With MACE-MPA-0 (machine-learned potential), we obtain for NiCeSi2 [Cmcm] (ε_biax = -1% in the (001) plane) a strain energy of 2.279 meV per atom and a mean in-plane stress (negative in compression) of -2.165 GPa.
Calculations on Pb2ZrTiO6 [Pmm2] (+1.2% biaxial strain in the (010) plane) with DFT-LDA (remark: doubtful) yield an effective mass of electrons of 0.88 m₀.
With DFT (PBE), we obtain for InCo3Si6 [R-3m] a mean atomic volume of 14 Å³ per atom.
With DFT (PBEsol), we obtain for cubic perovskite HgCsF3 a cell parameter a of 4.579 angstrom, a crystallographic density D_x of 6.752 g/cm3 and a mean distance to the closest neighbouring atom of 2.479 angstrom. Experimentally, it has a = 4.57 Å.
Calculations on a sheet of GaSe with DFT (PBE) yield a computed smallest valence-to-conduction band gap at the same k-point of 2.250 eV.
Calculations on Si3Sb4 [P63/m] (uniaxial strain ∥ [1-100]: -3%) with DFT (PBEsol) yield a strain energy of 3.369 meV per atom and a σ_uniaxial (tensile > 0) of -1.124 GPa.
Calculations on Nb3Sr2BaO9 [P4/mmm] with SevenNet-0 (machine-learned potential) yield an elastic stiffness c44 of 51.94 GPa, a Poisson's ratio (Voigt–Reuss–Hill average) of 0.320, a longitudinal wave velocity of the polycrystalline aggregate of 6.699 km s⁻¹, a transverse sound velocity v_t of the polycrystalline aggregate of 3.444 km s⁻¹ and an elastic Debye temperature θ_D of 477.7 K.
Calculations on Mn5Ga3Al2 [C2/m] (no spin) with DFT-LDA (remark: doubtful: it includes the strain energy of another functional's geometry) yield an E − E_FM (FM-initialized reference) of 423.1 meV per Mn atom.